{"compound": "orthorhombic K2AgCl", "space_group": "Cmcm", "method": "LDA", "calculated band-gap energy [eV]": 0.00}
{"compound": "tetragonal CuPS3", "space_group": "P42/mnm", "system": "at 1 GPa", "observed": "CuPS3 (P42/mnm) at ambient pressure: band gap 2.2 eV (298 K, UV-vis diffuse reflectance)", "method": "GLLB-SC", "calculated band-gap energy [eV]": 2.72}
{"compound": "tetragonal Li4ZrS4", "space_group": "I-42m", "method": "WC", "volume per atom [Å³ per atom]": 21.8}
{"compound": "hexagonal YPt3B2", "space_group": "P6/mmm", "method": "MACE-MPA-0 (machine-learned potential)", "formation energy from the elements [eV per atom]": -0.60}